Calculated properties

| Crystal | Space group | Theory | Remark | Result | experiment |
|---|---|---|---|---|---|
| Be3Mn4Si3O12S | P-43n | r2SCAN0 | - | theoretical electronic band gap 5.8 eV | - |
| C14 TiCr2 | P63/mmc | vdW-DF2 | - | mean atomic volume 14 Å^3/atom | volume = 14.05 Å³/atom (diffraction) |
| Ba2BiInS5 | Cmc21 | MS2 | - | mean atomic volume 27 Å^3/atom | volume = 27.36 Å³/atom (293 K, diffraction) |
| FeB-type ThSi | - | r2SCAN-L | - | formation enthalpy -0.7 eV atom⁻¹ | formation enthalpy = -126 kJ/mol (298 K) |
| half-Heusler TiCoSn | - | RPBE | - | spin moment per Ti atom 0.30 μB; spin moment per Co atom 0.36 μB | - |
| MoF5 | C2/m | vdW-DF-cx | - | mean atomic volume 16 Å^3/atom | volume = 14.65 Å³/atom (diffraction) |
| hexagonal P4O10 | R3c | HSE | it relaxed far from the starting structure | theoretical lowest direct bandgap 7.81 eV | - |
| almandine (Fe3Al2Si3O12) | - | DFT-LDA | - | formation enthalpy -2.5 eV atom⁻¹ | formation enthalpy = -5265.5 kJ/mol (almandine, 298 K, assessed for consistency with phase equilibria) |